| crystal | symmetry | system | experiment | method | cell volume per atom [Å³/atom] |
|---|---|---|---|---|---|
| SrZnO2 | Pnma | at 12 GPa | SrZnO2 (Pnma) at ambient pressure: volume = 13.90 Å³/atom (diffraction) | DFT-PBEsol | 12.0 |
| Pd2B | Pnnm | +2% uniaxial strain along [001] | unstrained Pd2B (Pnnm): volume = 12.47 Å³/atom (diffraction) | HSEsol | 12.3 |